Q: What does r2SCAN give for epsilon-SnAg₃ [Pmmn] (+2% equibiaxial strain in (100)) (remark: doubtful)?
A: The mean density of states in a window of roughly ±0.2 eV centred on E_F is 0.278 states/eV per atom and the strain energy per atom is 5.188 meV atom⁻¹.

Task: estimate the r2SCAN result for tetragonal AlNb₃ [P4/mmm].
Answer: formation enthalpy -0.2 eV per atom
As measured, AlNb3 (Pm-3n) has a formation enthalpy of -77 kJ/mol (powder, 298 K, Knudsen effusion vapour pressure).

Task: estimate the PBEsol result for tetragonal SnZrSi₂O₈ [I-4].
Answer: 50th-percentile optical transition energy 9.258 eV

Q: What does PBEsol give for rhombohedral CaSb₂RuO₆ [R3] (-3% uniaxial strain parallel to [0001])?
A: The volume is 14 Å³ per atom.